First-principles data

hexagonal cadmium(II) sulfide (at the r2SCAN+rVV10 geometry) was studied in PBEsol-1/2, where its theoretical energy band gap equals 2.62 eV. Measurements on CdS (P63mc) find a band gap of 2.42 eV (hexagonal).
alpha-molybdenum disilicide in I4/mmm was studied in PET-OMat (a learned potential that was trained on PBE), at its own relaxed structure and not DFT's, where its E_f equals -0.49 eV atom⁻¹. Experiment gives it a formation enthalpy of -131 kJ/mol (298 K, thermochemical tables).
cubic Ba₄NaO₁₂Sb₃ in Im-3m was studied in GGA-PBEsol (remark: of the electrons alone, at long wavelengths), where its optical refractive index equals 2.10 and its optical birefringence equals 0.000.
Within r2SCAN+D4, β-NaFeO2-type lithium indium sulfide is found to have an E_f of -1.14 eV atom⁻¹.
triclinic silver dimolybdate in P-1 was studied in r²SCAN, where its theoretical smallest direct gap equals 2.07 eV. Measurements on Ag2Mo2O7 (P-1) find a smallest direct gap of 2.71 eV (diffuse reflectance).
Within LAK, perite BiClO₂Pb is found to have an a of 5.727 Å, a lattice parameter b of 12.840 Å and a lattice constant c of 5.662 Å. Measurements on it find a = 5.627, b = 12.425, c = 5.575 Å (diffraction, on the paper's own axes).
orthorhombic Cs₂CuNbSe₄ in Fddd (at the r2SCAN+rVV10 geometry) was studied in G0W0@r2SCAN, plus r2SCAN's shift by spin-orbit coupling, where its theoretical energy band gap equals 2.79 eV.
Within revTPSS, alpha-MnMoO4 in C2/m is found to have an E_f of -1.77 eV atom⁻¹. When it is measured, the formation enthalpy is -284.8 kcal/mol (298 K, solution calorimetry).